First-principles data

compound & symmetry & case & method & average volume per atom [Å3/atom] & experiment \\
\hline
Mn$_5$NaO$_8$ & Pmna & - & PBE+U & 11.5 & - \\
NiAs-type MnSb & P6$_3$/mmc & - & optB88-vdW & 20.2 & volume = 21.42 Å³/atom (diffraction) \\
ordered Ge$_{1.5}$Si$_{1.5}$N$_4$ & R$\bar{3}$m & - & GGA-PBE & 9.3 & - \\
Nb3Te4 & P63/m & -2% uniaxial strain along [1-100] & SevenNet-0 (machine-learned potential) & 26.2 & unstrained Nb3Te4 (P63/m): volume = 25.69 Å³/atom (diffraction) \\
Sr2TiSnO6 & P4/mmm & - & revPBE & 13.4 & - \\
Zr3Se2S4 & P-1 & +0.5% biaxial strain in the (001) plane & PBE+D3(BJ) & 22.8 & - \\
Hf3ZrO8 & P-42m & +0.5% uniaxial strain along [001] & GGA-PBE & 11.4 & - \\
Ga$_3$ScO$_6$ & Cm & - & GGA-PBEsol & 10.6 & - \\
ordered Mg$_{0.25}$Zn$_{0.75}$S & P3m1 & ε_[0001] = -2.4%, uniaxial & PET-MAD-S 1.6 (machine-learned potential) & 20.1 & - \\
Cu$_5$AgNiPt & Pmm2 & - & SevenNet-0 (machine-learned potential) & 12.9 & - \\
InYN$_2$ & P$\bar{3}$m1 & - & GGA-PBEsol & 13.4 & - \\
BaFCl & P4/nmm & (100) biaxial strain, ε = -0.5% & GGA-PBEsol & 22.3 & unstrained BaFCl (P4/nmm): volume = 23.25 Å³/atom (diffraction) \\
ZrO2 & P42/nmc & -3.6% biaxial strain in the (001) plane & LDA & 10.2 & unstrained ZrO2 (P42/nmc): volume = 11.13 Å³/atom (diffraction) \\
Si$_4$C$_3$Ge & Amm2 & - & r²SCAN & 12.6 & - \\
Zn$_2$Cd$_5$O$_7$ & C2/m & - & SevenNet-l3i5 (machine-learned potential) & 12.7 & - \\
ErScC4 & Pmmm & - & GGA-PBEsol & 9.7 & - \\